{"compound": "SnGa₂SiS₆", "space_group": "P1", "method": "r2SCAN+rVV10", "volume per atom [Å³/atom]": 23.1}
{"compound": "Al₂BiTe₂", "space_group": "P3̄m1", "method": "HSE", "calculated bandgap [eV]": 0.48}
{"compound": "LaNi2RuB2", "space_group": "Cccm", "method": "phonons alone in PBEsol, at 300 K", "electron MFP at 300 K [nm]": 9.0}
{"compound": "La4Ge4Br", "space_group": "I-4m2", "method": "r2SCAN+rVV10", "calculated bandgap [eV]": 0.00}
{"compound": "Ba5CaC12O12N12", "space_group": "R32", "method": "HSE", "calculated bandgap [eV]": 5.84}
{"compound": "GaLa₃O", "space_group": "Pm3̄m", "method": "GGA-PBEsol", "volume per atom [Å³/atom]": 24.1}
{"compound": "MoO₂F₂", "space_group": "Cmcm", "method": "r2SCAN+rVV10", "highest Γ-point phonon frequency without LO–TO splitting [cm⁻¹]": 904, "dominant Raman peak position (120–400 cm⁻¹ window) [cm⁻¹]": 353, "Raman efficiency of the most intense line between 120 and 400 cm⁻¹ [10⁻⁹ per cm and steradian]": 157.4, "total Raman scattering efficiency in the 120–400 cm⁻¹ range (excluding LO modes) [10⁻⁹ per cm and steradian]": 452.0, "peak area of the strongest Raman mode in the 120–400 cm⁻¹ region normalized to the area of the entire spectrum [%]": 4}
{"compound": "TaMoBC", "space_group": "Cmcm", "method": "r²SCAN", "volume per atom [Å³/atom]": 10.7}
{"compound": "Cd2SiO4", "space_group": "Fd-3m", "system": "carriers: electrons", "method": "PBEsol, with HSE06's band energies", "μ_e (best axis, full e–ph matrix elements) [cm² V⁻¹ s⁻¹]": 160, "electron weighted mobility μ_w (mobility × DOS mass^(3/2)) [cm² V⁻¹ s⁻¹]": 26, "electron transport lifetime τ_tr [fs]": 28, "magnitude of the Seebeck coefficient at an electron concentration of 10¹⁸ cm⁻³ in that model [uV/K]": 290, "acoustic-mode share of the resistance to electron transport, to the nearest 5 percent [%]": 0.0, "conduction-band density-of-states mass from the HSE06 band structure [mₑ]": 0.31}
{"compound": "GaCs₂BrF₄", "space_group": "P4/mmm", "method": "r2SCAN+rVV10", "E_form [eV/atom]": -2.81}
{"compound": "Rb2LiGaF6", "space_group": "P4/mmm", "method": "r²SCAN", "optical dielectric constant": 2.17, "frequency of the lowest Γ-point optical mode [cm⁻¹]": -31, "top of the phonon spectrum at Γ with the LO–TO correction applied [cm⁻¹]": 555}
{"compound": "Li11Si6As5Te22", "space_group": "C2", "method": "r2SCAN+rVV10", "E_form [eV/atom]": -0.41}
{"compound": "Al₅Ni₂Sc", "space_group": "I4/mmm", "method": "r²SCAN", "smallest principal plasma frequency [eV]": 4.07, "ħω_p (largest principal component) [eV]": 5.75, "root-mean-square band velocity at E_F [10⁵ m/s]": 6.50, "resistivity scaling figure of merit ρ_0 × λ [10⁻¹⁶ Ω m²]": 12.0, "best-axis resistivity scaling figure of merit ρ_0 × λ [10⁻¹⁶ Ω m²]": 10.1, "resistivity scaling figure of merit ρ_0 × λ (worst axis) [10⁻¹⁶ Ω m²]": 19.7}
{"compound": "2H-MoTe₂", "space_group": "P6₃/mmc", "method": "vdW-DF-cx", "E_form [eV/atom]": -0.27, "measured": "MoTe2 (P21/m): formation enthalpy = -0.2902 eV/atom (powder, 298.15 K, quoted from O'Hare and Hope)"}
{"compound": "SrCrTe2", "space_group": "Cmcm", "method": "r2SCAN+rVV10", "E_form [eV/atom]": -1.03}
{"compound": "CaRbF₃", "space_group": "I4/mcm", "method": "r²SCAN", "density [g/cc]": 3.47, "energy relative to competing phases [meV per atom]": -9, "cohesive energy [eV/atom]": 4.82, "measured": "CaRbF3 (cubic perovskite, Pm-3m): density = 3.429 g/cm³ (298 K, X-ray density)"}